Calculated properties

Q: What does r2SCAN give for AgS₂ (201) (space group #205)?
A: The surface formation energy is 0.4 J/m2.

Q: What does r2SCAN give for molybdenum monoarsenide (space group #187)?
A: The crystal density is 8.79 g/cm3, the energy relative to competing phases is 38 meV per atom, the crystal binding energy relative to isolated atoms is 4.52 eV atom⁻¹ and the electronic DOS g(E_F) is 0.42 per eV per atom.

Q: What does HSE06 give for Ga2Si2O7 (space group P21/c)?
A: The theoretical min. direct gap is 5.89 eV.

Task: estimate the r2SCAN result for Pd₂Tl (100) (space group #62).
Answer: surface formation energy 1.0 J/m2

Q: What does r2SCAN+rVV10 give for Zr₃SiO₈ (space group #121)?
A: The net magnetic moment μ is 0.0 μB per atom.

Q: What does r2SCAN, from the Fermi surface give for Fe₃Co₄Ge₂ (space group #164)?
A: The ⟨ω_p⟩ is 5.57 eV.

Task: estimate the r2SCAN result for Sc₁₅NbGe₃₂ (space group #8).
Answer: mean atomic volume 18 Å³ per atom

Q: What does r2SCAN give for Y₂CdGe₂ (301) (space group #127)?
A: The surface formation energy is 1.2 J/m2.

Q: What does r2SCAN give for the (010) surface of Hf3Nb2B6 (space group Cmmm)?
A: The surface formation energy is 2.7 J/m2.

Q: What does r2SCAN give for Y₂Zr₂N₃ (space group #8)?
A: The rigidity modulus is 105 GPa and the tensile modulus is 258 GPa.

Task: estimate the r2SCAN+rVV10 result for AuPS₄ (110) (space group #2).
Answer: ionization energy 6.0 eV

Task: estimate the r2SCAN+rVV10 result for BiPd₂Te₃ (space group #164).
Answer: mean atomic volume 25 Å³ per atom

Q: What does r2SCAN give for LaPd₃O₄ (space group #223)?
A: The crystal density is 8.38 g/cm3, the energy relative to competing phases is 31 meV per atom, the crystal binding energy relative to isolated atoms is 4.98 eV atom⁻¹ and the electronic DOS g(E_F) is 0.39 per eV per atom.

Q: What does DD-r2SCANH with spin-orbit coupling give for ordered MgTe₀.₇₅Se₀.₂₅ (space group #121)?
A: The theoretical bandgap energy is 3.7 eV.

Q: What does r2SCAN give for VFe₃Al₂ (101̄3) (space group #164)?
A: The surface formation energy is 2.3 J/m2.

Q: What does r2SCAN give for TaNi₃Pt₄ (001) (space group #139)?
A: The surface formation energy is 2.0 J/m2.

Task: estimate the r2SCAN result for Ag2IrO4 (space group P2/m).
Answer: maximum local magnetic moment 0.49 μ_B, magnetization 0.08 T, absolute DOS spin polarization at E_F 5 % and min(E_non-FM) − E_FM 5 meV per magnetic atom

Q: What does r2SCAN+rVV10 give for HfTi4Se10 (space group P-3m1)?
A: The bulk modulus is 36 GPa.

Task: estimate the HSE06 result for K₃ZnH₅ (space group #140).
Answer: theoretical min. direct gap 4.85 eV

Q: What does r2SCAN give for MgIrO₄ (space group #13)?
A: The net magnetic moment μ is 0.0 μB per atom.

Task: estimate the r2SCAN, without spin-orbit coupling, over all directions result for Cd4BeS5 (space group I-4).
Answer: electron effective mass m* 0.21 m_e

Q: What does r2SCAN give for Ta₂Ir₃B₅ (space group #63)?
A: The mean atomic volume is 11 Å³ per atom.

Task: estimate the r2SCAN result for EuNiSi₃ (space group #107).
Answer: mean atomic volume 16 Å³ per atom

Task: estimate the r2SCAN result for Er₃PdSn₃ (space group #12).
Answer: crystal density 9.33 g/cm3, energy relative to competing phases 17 meV per atom and electronic DOS g(E_F) 0.42 per eV per atom

Q: What does OFR2 give for Ni₇Ru (space group #225)?
A: The enthalpy of formation is 0.1 eV atom⁻¹.

Q: What does r2SCAN give for a dilute S solute in TiVC₂ (space group #166)?
A: The heat of solution of sulfur on the carbon sublattice is 0.27 eV, the C-site substitutional solution enthalpy of S at solute saturation is 2.06 eV and the relaxation volume of S on the C site is 10.4 Å³.

Task: estimate the r2SCAN result for Ta₄NbC₄ (space group #87).
Answer: enthalpy of formation -0.7 eV atom⁻¹

In the lab, GeAs (C2/m) shows a band gap of 0.8 eV (monoclinic layered, single crystal, 77 K, scanning tunnelling spectroscopy).
Task: estimate the HSE06 result for monoclinic germanium arsenide.
Answer: theoretical min. direct gap 1.02 eV

Task: estimate the the study of a defect in DD-RSH-CAM (with r2SCAN's lattice and size correction) result for a Pb(La) center in LaBiO₃ (space group #161).
Answer: E_C − E_D (DD-RSH-CAM) 3.08 eV, defect acceptor level above the VBM (DD-RSH-CAM) 2.23 eV and DD-RSH-CAM energy separation between the deepest defect level and the nearer of the VBM and CBM 2.23 eV

Task: estimate the r2SCANh result for ordered In₁.₉₃₇₅Ga₀.₀₆₂₅O₃ (space group #146).
Answer: enthalpy of formation -1.8 eV atom⁻¹

Task: estimate the HSE06 result for CuMg₃O₄ (space group #139).
Answer: theoretical bandgap energy 0.8 eV

Task: estimate the r2SCAN+rVV10 result for CoCd₄In₇Sn₄As₁₆ (space group #82).
Answer: bulk modulus 59 GPa